Task: estimate the HSE06@PBE result for a 2D sheet of ordered W0.5Mo0.5S2 (uniaxially strained by +3.2% along a shortest lattice vector).
Answer: theoretical smallest direct gap 2.233 eV

Task: estimate the GFN1-xTB (tight binding) result for GeSi11 (P3m1) (at the lattice parameters of PbSi11).
Answer: theoretical smallest direct gap 1.050 eV

Task: estimate the HSE06 result for a 2D sheet of ScSb3Te6.
Answer: theoretical smallest direct gap 1.508 eV

Task: estimate the PBE result for SnGe2O6 (C222) (at the lattice parameters of TiGe2O6).
Answer: theoretical smallest direct gap 2.772 eV

Task: estimate the HSE06@PBE result for alpha-quartz SiO2 (P3221) (at 20 GPa).
Answer: theoretical smallest direct gap 8.627 eV
In experiments on SiO2 (P42/mnm) at ambient pressure, the optical gap is 8.75 eV (single crystal, 290 K, optical absorption threshold).

Task: estimate the revPBE result for a 2D sheet of SbAsN2 (isotropic in-plane strain of +0.75%).
Answer: theoretical smallest direct gap 1.830 eV

Q: What does GW (G0W0@PBE) give for ordered In0.5Ga0.5N (P-4m2)?
A: The theoretical smallest direct gap is 0.699 eV.
In the lab, In0.5Ga0.5N (alloy, wurtzite, P63mc) shows a band gap of 1.75 eV (film, 295 K, optical absorption).

Task: estimate the HSE06@PBE result for ordered Ge0.5Si0.5O2 (P2_1) (under biaxial strain of +0.75% in the (001) plane).
Answer: theoretical smallest direct gap 5.896 eV

Q: What does AM05 give for SnHf3O8 (Cmmm)?
A: The theoretical smallest direct gap is 2.653 eV.

Q: What does GW (G0W0@PBEsol) give for ordered In1.5Al0.5O3 (R3) (under biaxial strain of -3.6% in the (0001) plane)?
A: The theoretical smallest direct gap is 3.622 eV.

Task: estimate the r2SCAN result for ordered Sc0.25Al0.75N (Pmm2) (at the lattice parameters of GaAl3N4).
Answer: theoretical smallest direct gap 3.496 eV

Task: estimate the PBE result for HfSi3O8 (C2).
Answer: theoretical smallest direct gap 5.113 eV

Q: What does B3LYP give for HfTiSi2C4 (P3m1) (-1.5% biaxial strain in the (0001) plane)?
A: The theoretical smallest direct gap is 2.299 eV.

Q: What does rVV10 give for BN (P-6m2) (under biaxial strain of +3% in the (0001) plane)?
A: The theoretical smallest direct gap is 4.210 eV.
Experiment gives BN (hexagonal (layered), P63/mmc) a smallest direct gap of 6.42 eV (film, 300 K, photocurrent excitation spectroscopy).

Task: estimate the PBE+D4 result for ordered Mg0.5Zn0.5F2 (Cmmm).
Answer: theoretical smallest direct gap 4.782 eV

Q: What does PBE give for HfZrO4 (P21/c) (+3.38% shear strain between [001] and [010])?
A: The theoretical smallest direct gap is 3.702 eV.